| crystal | symmetry | experiment | functional | atomic volume [A^3/atom] |
|---|---|---|---|---|
| Mg5Ir2Pt | P4/nmm | - | r2SCAN | 16.4 |
| triclinic CsNa3SiO4 | P-1, #2 | - | r2SCAN | 14.9 |
| hexagonal SrBe3O4 | P-62c, #190 | volume 10.21 Å³/atom (diffraction) | r2SCAN | 10.2 |
| rhombohedral TiFe6Si3 | R3m, #160 | - | r2SCAN | 10.8 |
| FeRh3C | Pm-3m | - | r2SCAN | 12.8 |
| AsSeI | P21/c | volume 30.09 Å³/atom (diffraction) | r2SCAN+rVV10 | 30.1 |
| orthorhombic Ge2SeS | Pmc21, #26 | - | r2SCAN+rVV10 | 22.4 |
| hexagonal KSnAs | P63mc, #186 | volume 31.13 Å³/atom (diffraction) | optB86b-vdW | 31.3 |
| monoclinic Cs2NaFe3O6 | C2, #5 | - | r2SCAN | 17.2 |
| orthorhombic Hf3SbN | Cmcm, #63 | - | r2SCAN | 17.4 |
| trigonal Li3CuS2 | P3m1, #156 | - | r2SCAN | 16.4 |
| LaZn3N3 | P63/mmc | - | HSE06 | 13.4 |